DFT results

## LiCaP (space group P-62m), (0001)-plane biaxial strain: -1%
LDA results
hole effective mass m_h* harmonically averaged over directions: 0.306 m_e

## MgCd4ZnS6 (space group P3m1), +2.4% equibiaxial strain in (10-10), other strain components zero
PET-MAD-S 1.6 (machine-learned potential) results
E_strain: 11.39 meV atom⁻¹
avg. in-plane stress (+ = tension): 3.048 GPa

## ordered Mg0.75Zn0.25O (space group P3m1)
HSE06 results
calculated minimum direct band gap: 3.739 eV

## WMo (space group R3), -0.5% uniaxial strain along [1-100]
PET-OMat-S (machine-learned potential) results
E_strain: 0.259 meV atom⁻¹
stress along the uniaxial loading direction (positive for tension): -1.118 GPa

## LaPt3Ga2 (space group P6/mmm), (0001)-plane biaxial strain: +2%
r2SCAN results
calculated bandgap: 0.00 eV

## strontium aluminum niobate (space group P4/mmm)
PBEsol results
lowest ω_opt(Γ) (< 0 if imaginary): 52.20 cm⁻¹

## zirconium nitride (space group P6_3/mmc)
WC results
cell volume per atom: 11.9 Å^3/atom
measured: ZrN (Fm-3m): volume = 11.99 Å³/atom (diffraction)

## ordered In0.8Ga0.2P (space group I-4m2)
PET-OMAD-S (machine-learned potential) results
lowest ω_opt(Γ) (< 0 if imaginary): 53.86 cm⁻¹